Simulation summary

At the r2SCAN level, barium molybdate (BaMoO4) in I41/amd (remark: without LO-TO splitting) shows an ω_max(Γ) of 924 cm^-1. When BaMoO4 (I41/a) is measured, the highest zone-centre phonon is 892 cm⁻¹ (spontaneous Raman).
According to r2SCAN, Li2CuSi2 in I41/amd (wavelength: 633, thickness: 10) has a lowest plasma energy ħω_p over all polarisations of 4.40 eV, a R(633 nm) of 36 %, a plasmonic quality factor −ε1/ε2 at 633 nm of 0.32, a L* of 55, an a* of 16 and a colour coordinate b* of -14.
According to r2SCAN+rVV10, Ca3UN4 in Cmmm has a mean atomic volume of 14.7 A^3/atom.
According to phonons alone in r2SCAN, at 300 K, NaPt3B in P6/mmm has an electron MFP at 300 K from r²SCAN of 18.4 nm.
At the r2SCAN with independent particles and HSE06's gap level, SbBO3 in P21 (gap: HSE06, wavelength: 589, thickness: 500) shows an ε∞ (IPA) of 3.67.
At the r2SCAN level, K2SbO(PO4) in P4/nmm shows a theoretical Eg of 4.15 eV.
According to phonons alone in r2SCAN, at 300 K, RbCu2Si in R-3m has an electron MFP at 300 K from r²SCAN of 7.1 nm.
At the r2SCAN level, MgCd(SCN)4 in Pc shows a theoretical Eg of 4.31 eV.
At the r2SCAN level, MoRuGe in Pnma (spin polarization neglected) shows a mass density of 10.15 g/cm³, a crystal binding energy relative to isolated atoms of 5.34 eV atom⁻¹ and a DOS at EF of 0.786 per eV per atom.
According to r2SCAN, VO(AsO4) in P4/n has a mass density of 4.09 g/cm³, a decomposition energy ΔEd (compound minus competing phases) of 6 meV/atom and a crystal binding energy relative to isolated atoms of 4.97 eV atom⁻¹.
According to r2SCAN, LiPtAuIn4 in P4/mmm has a magnetic moment of 0.00 μB/atom.
According to r2SCAN, WReB in Fmmm has an E_f of -0.24 eV atom⁻¹.